Computed values

Pd3NaTeCl in No. 139 | r²SCAN+rVV10 | calculated density: 6.54 g/cm^3 | cohesive energy: 3.83 eV atom⁻¹ | electronic density of states at the Fermi level N(E_F): 0.554 per eV per atom
double perovskite barium indium tantalate | DFT-HSE06 | E_f: -2.77 eV atom⁻¹
Mn3SeS2 in No. 194 | DFT-HSE06 | calculated smallest valence-to-conduction band separation at the same k-point: 3.06 eV
MgNaSb in No. 129 | DFT-r2SCAN | calculated density: 3.41 g/cm^3 | decomposition energy (negative if stable): -118 meV atom⁻¹ | cohesive energy: 2.44 eV atom⁻¹
Ru2CaP2 in No. 139 | DFT-r2SCAN | E_f: -1.03 eV atom⁻¹
Li2Mg(CN2)2 in P-3m1 | DFT-HSE06 (remark: without LO-TO splitting) | highest Γ-point phonon frequency: 2290 cm-1
PtCaP in No. 109 | isotropic Eliashberg theory in PBEsol | T_c (isotropic Migdal–Eliashberg): 0.5 K
Rh5Mg3B2 in No. 127 | DFT-r2SCAN | calculated density: 7.78 g/cm^3 | decomposition energy (negative if stable): -35 meV atom⁻¹ | cohesive energy: 5.07 eV atom⁻¹ | electronic density of states at the Fermi level N(E_F): 0.29 per eV per atom
Cd3IBr5 in No. 31 | HSE06+D3 | average volume per atom: 29.2 Å³/atom
Heusler SnCaLi2 | time-dependent r²SCAN | main EELS peak energy (TDDFT): 12.4 eV
iridium diphosphide (IrP2) in No. 14 | DFT-HSE06 | calculated band gap: 1.17 eV [expt.: optical gap 1.1 eV (298 K)]
Ga2ZnMo3B3 in No. 63 | DFT-r2SCAN | calculated density: 8.37 g/cm^3 | decomposition energy (negative if stable): 61 meV atom⁻¹ | cohesive energy: 5.03 eV atom⁻¹ | electronic density of states at the Fermi level N(E_F): 0.22 per eV per atom
SrAcPt2P2 in P21 | DFT-r2SCAN | net magnetic moment μ: 0.00 μB per atom
V5Te4 in No. 12 | DFT-r2SCAN | largest local moment: 2.30 μ_B | volume magnetization μ_0M: 0.17 T | modulus of the electron spin polarization P(E_F): 44 %
GaCsS2-mC16 in No. 15 | r²SCAN+rVV10 | average volume per atom: 30.2 Å³/atom [expt.: volume 30.83 Å³/atom (diffraction)]
GaSF in P-6m2 | DFT-PBE | E_f: -1.32 eV atom⁻¹
IrRhP in No. 62 | DFT-r2SCAN | E_f: -0.49 eV atom⁻¹
BeYCl in No. 164 | r²SCAN+rVV10 | E_f: -1.27 eV atom⁻¹
CoYSi2 in No. 63 | DFT-r2SCAN | calculated density: 5.26 g/cm^3 | decomposition energy (negative if stable): -6 meV atom⁻¹ | cohesive energy: 5.29 eV atom⁻¹ | electronic density of states at the Fermi level N(E_F): 0.44 per eV per atom
diniobium nitride (Nb2N) in No. 58 | DFT-r2SCAN | r2SCAN electron-phonon resistivity at 300 K in the lowest-resistivity direction: 17.10 μΩ cm | r2SCAN electrical resistivity anisotropy ratio (max/min): 1.61 | ρ_ph(77 K) from Ziman's formula with r2SCAN: 2.46 μΩ cm | temperature coefficient of resistivity (TCR) due to electron-phonon scattering at 300 K, calculated with r2SCAN: 0.40 % per K | τ_Drude (300 K, r2SCAN): 8.2 fs | r2SCAN plasma frequency: 5.23 eV
Li2Ir in P6/mmm | DFT-r2SCAN | phonon-limited electrical resistivity at 300 K in the lowest-resistivity direction: 1.04 μΩ cm | ratio of the resistivity along the least conductive direction to that along the most conductive: 26.40 | ρ_ph(77 K) from Ziman's formula with r2SCAN: 0.46 μΩ cm | temperature coefficient of resistivity (TCR) due to electron-phonon scattering at 300 K, calculated with r2SCAN: 0.375 % per K | τ_Drude (300 K, r2SCAN): 37.1 fs | r2SCAN plasma frequency: 6.75 eV
lanthanum metaphosphate (LaP3O9) in No. 20 | DFT-r2SCAN | E_f: -2.73 eV atom⁻¹
cesium auride (CsAu) in No. 194 | DFT-r2SCAN | E_f: -0.36 eV atom⁻¹
ZrSCl6 in No. 2 | r²SCAN+rVV10 | average volume per atom: 27.8 Å³/atom
B8 barium oxide | DFT-HSE06 | calculated smallest valence-to-conduction band separation at the same k-point: 3.91 eV | calculated density: 6.05 g/cm^3 | decomposition energy (negative if stable): 127 meV atom⁻¹ [expt.: BaO (NaCl type, Fm-3m): smallest direct gap 3.98 eV (single crystal, 2 K, direct gap at X point); BaO (rock salt, Fm-3m): density 6.001 g/cm³ (296 K, X-ray density)]
NbO2I in No. 62 | r²SCAN+rVV10 | net magnetic moment μ: 0.00 μB per atom
Pd2Ba in No. 194 | DFT-r2SCAN | average volume per atom: 21.7 Å³/atom
AlBaLiSb2 in No. 119 | DFT-r2SCAN | calculated density: 4.89 g/cm^3 | decomposition energy (negative if stable): -25 meV atom⁻¹ | cohesive energy: 3.30 eV atom⁻¹
AlZnBO4 in No. 82 | DFT-HSE06 | E_f: -2.48 eV atom⁻¹
Pt2Li3Na in No. 187 | r²SCAN+rVV10 | E_f: -0.36 eV atom⁻¹
HfZrF8 in C2 | rev-vdW-DF2 | E_f: -3.82 eV atom⁻¹
SrLiF3 in No. 221 | r²SCAN+rVV10 (remark: with a line 82% as strong at 508 cm⁻¹) | position of the strongest IR band: 130 cm-1